Simulation summary

In4NAs3 (space group P3m1), at 3 GPa | DFT-PBEsol | density of states within about 0.2 eV of the Fermi level 0.100 states/eV per atom
Sr₄SbBiO (space group I4mm, no. 107) | DFT-PBEsol | elastic Debye temperature 233.6 K
ZnCaSi₂ (space group R-3m, no. 166) | r2SCAN-L (remark: doubtful) | density of states within about 0.2 eV of the Fermi level 0.396 states/eV per atom
TiGeO₄ (space group I-4m2, no. 119), -1.2% (001) biaxial strain | DFT-PBEsol | hole mass (harmonic mean over directions) 1.918 m_e | energy relative to the unstrained cell 2.976 meV/atom | mean in-plane stress, positive in tension -3.646 GPa
AuCa₂O₂Br (space group R-3m, no. 166), -3% (0001) biaxial strain | DFT (LDA) | volume 18.0 Å³/atom
AlCuCoTi (space group Pmm2, no. 25) | WC | volume 12.9 Å³/atom
Cr2WNi9 (space group P-3m1) | OFR2 (remark: doubtful: it includes the strain energy of another functional's geometry) | energy of formation -0.01 eV/atom
Ca3S2Te (space group P-3m1), -1.5% biaxial strain in the (0001) plane | PET-OMat-S (machine-learned potential) | volume 25.7 Å³/atom
stannite copper cadmium tin selenide (space group I-42m, no. 121) | DFT-PBEsol | lowest optical phonon at the zone centre (negative if imaginary) 45.43 cm⁻¹ | mean lattice thermal conductivity at 300 K 5.022 W/(m K) | lattice thermal conductivity across the c axis at 300 K 5.260 W/(m K) | lattice thermal conductivity along the c axis at 300 K 4.546 W/(m K) | mean lattice thermal conductivity at 300 K with a single isotope of each element 5.077 W/(m K); vs experiment: thermal conductivity 1.01 W/(m K) (stannite, 298 K), thermal conductivity 2.9 W/(m K) (polycrystal, 295 K, laser flash), thermal conductivity 1.01 W/(m K)
InZnAg₂ (space group Fmmm, no. 69) | OFR2 | density of states within about 0.4 eV of the Fermi level 0.283 states/eV per atom
Cd4HgS3Te2 (space group R3m), +4.5% shear strain between [11-20] and [1-100] | PET-OMat-S (machine-learned potential) (remark: without LO-TO splitting) | top optical phonon 270 cm-1
AlTiIrNb (space group F-43m, no. 216), lattice parameters set to NbIrCuAl values | HISS | net moment 0.75 μB/atom
BiMgRb (space group P4/nmm, no. 129), -0.75% (110) biaxial strain | WC | calculated band gap 0.34 eV
HfZr3S3Se5 (space group P3m1) | r2SCAN+D3(BJ) | mean electron mass 0.57 m_e
Zr₂SSeTe₂ (space group P3m1, no. 156) | rMS-RPBEl | density of states within about 0.2 eV of the Fermi level 0.166 states/eV per atom
TiHfPb₂O₆ (space group Imm2, no. 44), P = 8 GPa | DFT-PBEsol | volume 13.2 Å³/atom
Sn₃IrCa (space group I4mm, no. 107) | SG4 | energy of formation -0.45 eV/atom
TiNbO4 (space group I-4m2), +2% uniaxial strain along [001] | PBEsol+DMFT | largest lasting moment of a d shell in the paramagnet 0.785 μB | largest instantaneous moment of a d shell 1.357 μB | mass enhancement of the quasiparticles 3.577
Y2AlN3 (space group Immm) | DFT-PBEsol (remark: without LO-TO splitting) | top optical phonon 582 cm-1
scandium monotelluride (space group P6₃/mmc, no. 194), P = 4.5 GPa | DFT (LDA) | volume 22.3 Å³/atom; vs experiment: ScTe (P63/mmc) at ambient pressure: volume 24.71 Å³/atom (293 K, diffraction)
Nb₃B₂ (space group P4/mbm, no. 127), lattice parameters set to V₃B₂ values | DFT-r2SCAN | phonon-limited resistivity at 300 K 5.3 μΩ cm
IrLaH₆ (space group R-3m, no. 166), +2.4% (11-20) biaxial strain | DFT-r2SCAN | strain normal to the (11-20) plane -1.186 %
Mg2Si2GeO8 (space group C2) | MACE-MPA-0+D3(BJ) (machine-learned potential) | bulk modulus 175 GPa
Ga4AlBAs6 (space group P3m1) | DFT-PBEsol | volume 21.2 Å³/atom
GaHg₂CuTe₄ (space group I-42m, no. 121) | r2SCAN+D3(BJ)-ATM (remark: doubtful: the gap is so narrow that the bands may be crossed or inverted) | calculated band gap 0.09 eV
In₂MgSeS₃ (space group P1, no. 1), +2.4% uniaxial strain parallel to [100] | SevenNet-0 (machine-learned potential) | energy relative to the unstrained cell 1.098 meV/atom | uniaxial stress, positive in tension 0.554 GPa
BaKSb (space group P6₃/mmc, no. 194) | PET-OMAD-S (machine-learned potential) | lowest optical phonon at the zone centre (negative if imaginary) 62.16 cm⁻¹ | mean lattice thermal conductivity at 300 K 1.129 W/(m K) | lattice thermal conductivity across the c axis at 300 K 1.010 W/(m K) | lattice thermal conductivity along the c axis at 300 K 1.365 W/(m K) | mean lattice thermal conductivity at 300 K with a single isotope of each element 1.132 W/(m K)
LiNaS (space group F-43m, no. 216) | DFT-HSE06 | energy of formation -1.22 eV/atom
Cu₂InYO₄ (space group R-3m, no. 166), superlattice period 2 + 2 | DFT-r2SCAN | energy of formation -1.98 eV/atom
SrBaNaO₆I (space group F-43m, no. 216) | DFT (LDA) | highest zone-centre vibration of the computed cell 746.7 cm⁻¹
NiZnNbTa (space group P4mm, no. 99) | OFR2 | volume 14.8 Å³/atom
NbZrSiC (space group P-6m2, no. 187) | DFT-r2SCAN | resistivity from phonons at 300 K (in the basal plane) 44.75 μΩ cm | resistivity from phonons at 300 K (along c) 52.21 μΩ cm | electron-phonon coupling constant λ 0.700 | electrons' mean free path at 300 K 3.550 nm